Simulation summary

Formula, Symmetry, Case, lab value, Functional, Remark, Highest-frequency Γ mode without LO–TO splitting [cm^-1]
CdSn4S2Te3, I4mm, -, -, PET-MAD-S 1.6 (machine-learned potential), without LO-TO splitting, 215
magnesium silver telluride (Mg3Ag2Te4), P-43m, -, -, LAK, without LO-TO splitting, 249
HfWNb2O8, Cmm2, -, -, PET-OMat-S (machine-learned potential), without LO-TO splitting, 680
Zr-Nb-Mo compound ZrNbMo2, P2/m, -, -, GGA-PBEsol, without LO-TO splitting, 245
cubic boron arsenide, F-43m, -, "highest zone-centre phonon = 698 cm⁻¹ (zinc blende, single crystal, 294 K, Raman spectroscopy)", GGA-PBEsol, without LO-TO splitting, 691
Ca-Y compound CaY, Pm-3m, -, -, r²SCAN, without LO-TO splitting, 177
lutetium tantalate (LuTaO4), P-4m2, -, -, SevenNet-l3i5+D3(BJ) (machine-learned potential), without LO-TO splitting, 696
ordered Sn0.25Ge0.75Se, Pm, -, -, SevenNet-l3i5 (machine-learned potential), without LO-TO splitting, 164
2H-tungsten ditelluride, -, -, -, LDA, without LO-TO splitting, 245
hafnium zirconium tungsten iodide (HfZr2WI12), R-3m, -, -, PET-MAD-S 1.6 (machine-learned potential), without LO-TO splitting, 201
WSSe, P-3m1, +0.75% uniaxial strain along [11-20], "WSSe (P3m1): highest zone-centre phonon = 422 cm⁻¹ (film, 1 layer, 10 K, Raman)", optB88-vdW, without LO-TO splitting, 411
AlP, F-43m, on the lattice of AlAs, "unstrained AlP (zincblende, F-43m): zone-centre TO phonon = 54.5 meV", PET-MAD-S 1.6+D3(BJ) (machine-learned potential), without LO-TO splitting, 387
B19 TiPd, -, -, -, LDA, without LO-TO splitting, 261
EuCd2PSb, P3m1, -, -, MACE-MPA-0 (machine-learned potential), without LO-TO splitting, 194
carbon (C), R-3m, -3% isotropic strain within the (0001) plane, "unstrained C (diamond, Fd-3m): highest zone-centre phonon = 1332 cm⁻¹ (single crystal, Raman)", LDA, without LO-TO splitting, 1795
titanium tungsten carbide (Ti5W3C4), R3m, -, -, PET-MAD-S 1.6 (machine-learned potential), without LO-TO splitting, 665